Simulation summary

rhombohedral CsAcS2 (R-3m), (11-20) slab, 11.1 Å film
functional: HSEsol
E_vac − E_CBM: 1.48 eV

orthorhombic Ti5MoMn6 (Immm), (001) slab, 6.2 Å film
functional: PBEsol+DMFT
largest long-lived d-shell local moment in the paramagnetic state: 1.293 μB
largest instantaneous d-shell moment m_inst: 2.359 μB
mass enhancement m*/m: 1.943

monoclinic Cd6SSe4Te (C2)
functional: HSE06
cell volume per atom: 29.3 Å^3/atom

GeSi2 (Fmmm), As substituting for Ge (next to 2 Ge and 2 Si), 1 in 12
functional: PET-MAD-S 1.6 (machine-learned potential)
substitutional energy: 0.09 eV

tetragonal Ca5SbP2 (I4/mcm), neutral native Ca interstitial, 32-atom cell
functional: PBEsol
electronic density of states near the Fermi level (within about 0.4 eV): 0.277 states/eV per atom

Th2S3-type Ti2O3 (Pnma), Hf substituting for Ti (site 2 of 2), 12.5% Hf
functional: r2SCAN+SOC
remark: doubtful
theoretical energy separation between the highest filled and lowest empty states: 0.263 eV

ScAgZn2 (F-43m), Pd substituting for Ag, 1 in 8
functional: HSEsol
electronic density of states near the Fermi level (within about 0.4 eV): 0.355 states/eV per atom

BaCu3In (I4mm)
functional: SCAN+rVV10
theoretical energy band gap: 0.00 eV

orthorhombic GaAlBAs3 (Imm2), neutral vacant Ga site, 54-atom cell, from the pure elements
functional: PBEsol+D3(BJ)
remark: doubtful: it includes the strain energy of another functional's geometry
E_form: 2.35 eV

Ge2N2O (Cmc21)
functional: LDA
cell volume per atom: 13.6 Å^3/atom
experiment: volume = 13.68 Å³/atom (diffraction)

monoclinic KCaBrI2 (P21/m)
functional: r2SCAN
a-axis lattice constant: 8.970 Å
cell length b: 4.640 Å
c: 10.26 Å
calculated density: 3.275 g/cm³
mean nearest-neighbour distance: 3.026 Å
conventional unit-cell parameter β: 101.2 deg

In2Al4P5Sb (P3m1), neutral Al vacancy (site 4 of 4), 36-atom cell
functional: LDA
remark: doubtful: the moment doesn't fit the electron count, so bands are partly filled on this k-mesh
total magnetic moment per cell: 1.224 μB
largest on-site spin moment: 0.277 μB

NiAs-type AlP (P63/mmc), (11-20) surface, 5.4 Å film
functional: r2SCAN+D4
remark: doubtful: it includes the strain energy of another functional's geometry
surface formation energy: 1.30 J m-2

orthorhombic Nb3N (Pnma), (100) slab, 8.2 Å film
functional: r2SCAN
surface formation energy: 2.41 J m-2

orthorhombic Ag11CuSn3Sb (Pmm2), neutral vacant Ag site (site 2 of 6), 32-atom cell, from the pure elements
functional: SevenNet-l3i5 (machine-learned potential)
E_form: 0.17 eV

tetragonal MoPd6In (P4/mmm), Pb-on-In substitution, 1 in 4
functional: r2SCAN
electronic density of states near the Fermi level (within about 0.4 eV): 0.548 states/eV per atom
spin polarization near the Fermi level: 40.19 %
total magnetic moment per cell: 5.074 μB
largest on-site spin moment: 1.092 μB

tetragonal LaSc5Al4 (P4/mmm), (110) slab, 9.5 Å film
functional: r2SCAN
surface formation energy: 1.25 J m-2

stannite-type Cu2CdSnTe4, N-on-Te substitution, 1 in 16
functional: r2SCAN
a-axis lattice constant: 6.151 Å
c: 12.19 Å
average distance from the impurity site to the 4 nearest atoms: 2.039 Å
atomic volume change ΔΩ/Ω0: -4.705 %

NbS2H (R3m), sheet, 2 layers
functional: r2SCAN+D3(BJ)
E_vac − E_CBM: 4.34 eV

orthorhombic Sc3InN4 (Pmmn), (100) slab, 8.0 Å film
functional: HSE06
theoretical energy band gap: 0.40 eV

Li2CaBr4 (C2/m), (110) surface, 8.1 Å film
functional: HISS
remark: doubtful: it includes the strain energy of another functional's geometry
surface formation energy: 0.22 J m-2

rhombohedral VMo2C2 (R-3m), (11-20) slab, 7.4 Å film
functional: LDA
theoretical energy band gap: 0.00 eV

monoclinic GaAlCl4 (P21/c), (001) slab, 4.7 Å film
functional: HSE06
ionization energy: 7.54 eV

monoclinic SrCaI4 (P2/m), Br-on-I substitution (next to 1 Ca and 2 Sr), 1 in 16
functional: LDA
theoretical largest energy gap near the Fermi level: 3.296 eV
theoretical energy separation between the highest filled and lowest empty states: 3.296 eV

rhombohedral Ta5W3 (R32)
functional: EAM (force field)
cell volume per atom: 17.4 Å^3/atom

triclinic Y4TeS4 (P-1)
functional: PBEsol
cell volume per atom: 24.8 Å^3/atom

triclinic FeSi4As2P2 (P1)
functional: r2SCAN
theoretical energy band gap: 1.29 eV

rhombohedral Cd4HgSTe4 (R3m)
functional: PET-OMAD-S (machine-learned potential)
G_Hill: 13.58 GPa
VRH Young's modulus: 36.82 GPa
elastic stiffness constant C11: 64.16 GPa
elastic stiffness constant C12: 32.37 GPa
elastic stiffness constant C13: 29.66 GPa
elastic stiffness constant C33: 72.21 GPa

tetragonal ZrTi2PdO (I4/mcm), C-on-O substitution, 1 in 6
functional: MACE-MPA-0 (machine-learned potential)
substitutional energy: 3.80 eV

monoclinic Y2C3N6 (C2/m)
functional: PBEsol
compression modulus: 109 GPa

orthorhombic IrF4 (Fdd2), (100) slab, 9.4 Å film
functional: PBEsol
remark: doubtful
theoretical energy band gap: 0.24 eV

tetragonal FrK2NbO4 (I-42m)
functional: HSE06
a-axis lattice constant: 6.558 Å
c: 8.303 Å
calculated density: 4.261 g/cm³
mean nearest-neighbour distance: 2.230 Å
average distance d_avg from K to the 4 nearest atoms: 2.658 Å